compound; space group; system; measured; method; remark; result
Al2BGaP4; Amm2; -; -; HSE06 hybrid DFT; -; atomic volume 18 Å^3/atom
ordered Hg0.75Mg0.25S; P-43m; -; -; PET-OMAD-S (machine-learned potential); -; E_f -0.5 eV/atom
Ga2Y; Cmcm; -; Ga2Y (C32, P6/mmm): band gap 0 eV (a metal, no gap); BEEF-vdW; -; calculated bandgap 0.0 eV
As4CuZr2; P-4m2; -; -; r2SCAN meta-GGA; without LO-TO splitting; highest Γ-point phonon frequency 229 cm^-1
ordered Mg0.25Zn0.75O; P-4m2; +1% isotropic strain within the (001) plane; Mg0.25Zn0.75O (alloy, P63mc): band gap 3.83 eV (film, optical absorption); r2SCAN meta-GGA; -; calculated minimum direct band gap 1.709 eV
cubic InP; F-43m; applied [001]–[110] shear of +5.4%; -; DFT (PBEsol); -; wavenumber of the lowest-lying optical phonon at the Brillouin zone centre (negative if imaginary) 289.8 cm^-1
Al2CdO6Sn; P-3m1; -; -; optB88-vdW; doubtful: it includes the strain energy of another functional's geometry; E_f -2.2 eV/atom
ordered Hf0.5Zr2.5Rh2Cu; I4mm; -; -; PET-MAD-S 1.6 (machine-learned potential); -; "polycrystalline shear modulus in the Voigt-Reuss-Hill approximation 19.02 GPa; Young's modulus E in the Hill approximation 54.39 GPa; maximum phonon frequency at Γ (simulation cell) 190.9 cm^-1; energy of mixing ΔE_mix (reference states: Hf3Rh2Cu and Zr3Rh2Cu, both in space group P4/mmm) 1.555 meV per atom; ν (Hill average) 0.430; polycrystalline longitudinal sound velocity 4.095 km s⁻¹"
C6HfTa2V3; P4mm; -; -; r2SCAN meta-GGA; -; calculated bandgap 0.0 eV
antiperovskite AuCa3N; -; +2.4% uniaxial strain parallel to [001]; unstrained AuCa3N (Pm-3m): volume 22.42 Å³/atom (diffraction); HSE12s; -; atomic volume 23 Å^3/atom
P2TaV3; I4mm; -; -; r2SCAN meta-GGA; -; atomic volume 13 Å^3/atom
GePtSi; Pmn21; -; -; HSE06 hybrid DFT; -; K0 148 GPa
Hg2Cd4TeSSe4; Cm; -; -; optB88-vdW; doubtful: it includes the strain energy of another functional's geometry; E_f -0.5 eV/atom
Cd2Mg3S6Zn; P1; -; -; MACE-MPA-0 (machine-learned potential); without LO-TO splitting; highest Γ-point phonon frequency 331 cm^-1
BaCu2GeS3Se; P1; +2% isotropic strain within the (100) plane; -; r2SCAN meta-GGA; -; "E_strained − E_unstrained 4.702 meV per atom; mean in-plane stress σ∥ (positive = tensile) 1.599 GPa"
ordered W0.5Mo0.5Ru2Rh; Amm2; -; -; r2SCAN meta-GGA; -; calculated bandgap 0.0 eV
VNi; P4/mmm; -; -; r2SCAN meta-GGA; -; atomic volume 12 Å^3/atom
β-cristobalite-type GeO2; I-42d; -; GeO2 (P42/mnm): volume 9.20 Å³/atom (diffraction); PBEsol+D3; -; atomic volume 15 Å^3/atom
CaNi4P2Si; P4/mmm; -; -; AM05; -; E_f -0.8 eV/atom
Ti4ZnInN2; P-6m2; -; -; DFT (PBEsol); -; K0 149 GPa
AgAl4Cu; P4/mmm; -; -; DFT (PBEsol); -; K0 97 GPa
CePd2Sb2Zr; C2/m; -; -; DFT (PBEsol); -; net spin moment 0.0 μB per atom
ordered PdSi0.5Ge0.5S3; Cm; -; -; optB88-vdW; -; E_f -0.6 eV/atom
NiO3Sn; R-3; -1.5% uniaxial strain parallel to [11-20]; -; PBEsol+DMFT; -; "largest persistent d-electron local moment in the paramagnet 1.889 μ_B; maximum instantaneous local moment of a d shell 1.920 μ_B"